According to PET-OMat-S (machine-learned potential), Ta4W2TiAl in P4/mmm (1 + 1 superlattice) has an E_f of -0.06 eV/atom.
At the PET-OMat-S (machine-learned potential) level, NbVRu3Ge2 in R3m (1:1 superlattice) shows an E_f of -0.36 eV/atom.
According to v2-sregTM, V2Fe in I4/mmm has a total magnetic moment per atom of 0.11 μB/atom.
At the r2SCAN level, Y3PSbAs in Pmmn (2 + 2 superlattice) (remark: doubtful: the k-mesh, or the interpolation on it, may be too coarse) shows an average DOS within approximately ±0.4 eV of the Fermi level of 0.098 states/eV per atom.
According to SG4, In2SeS in P4/nmm (4:4 superlattice) has an E_f of -0.40 eV/atom.
At the r2SCAN level, BaCuGe2 in Cmcm shows a cell volume per atom of 22.7 A^3/atom.
At the r2SCAN level, VCrB2 in C2/m (4:4 superlattice) shows an average distance from Cr to its 7 nearest neighbors of 2.205 angstrom and an average distance from V to its 7 nearest neighbors of 2.224 angstrom.
At the HSE06 level, Fe2KSe2 in I4/mmm shows a maximum spin magnetic moment on a single atom of 3.239 μ_B.
According to SevenNet-0 (machine-learned potential), Sc4CoZnAlGa in R-3m (2:2 superlattice) has a bulk modulus of 78 GPa.
At the r2SCAN level, MgZrO3 in R3c shows a crystallographic density Dx of 4.736 g/cm³, a mean nearest-neighbour (NN) spacing of 2.041 angstrom, a lattice constant a of 5.284 angstrom, a c lattice constant of 14.23 angstrom and an average distance from Zr to its 3 nearest neighbors of 2.040 angstrom.
According to mBEEF, zinc-blende CdSe has a cell volume per atom of 29.3 A^3/atom. Experiment gives CdSe (P63mc) a volume of 28.05 Å³/atom (diffraction).
According to PET-MAD-S 1.6 (machine-learned potential), HfZr2Pt3 in Immm has a Debye temperature ΘD from the average sound velocity of 255.7 K.
According to TASK, La2Y2Mg2AlGa in P4mm (1:1 superlattice) has a computed energy gap of 0.00 eV.
According to OFR2, La2Ni2Sn2SiGe in Amm2 (1:1 superlattice) (remark: doubtful: it includes the strain energy of another functional's geometry) has an E_f of -0.76 eV/atom.
According to r2SCAN, Zn2VS4 in I-4 has a crystallographic density Dx of 3.493 g/cm³, a mean nearest-neighbour (NN) spacing of 2.254 angstrom, a lattice constant a of 5.306 angstrom, a c lattice constant of 10.47 angstrom and an average distance from S to its 3 nearest neighbors of 2.296 angstrom.
At the r2SCAN level, CoIr2PdSi4 in Pm shows an average DOS within approximately ±0.4 eV of the Fermi level of 0.253 states/eV per atom.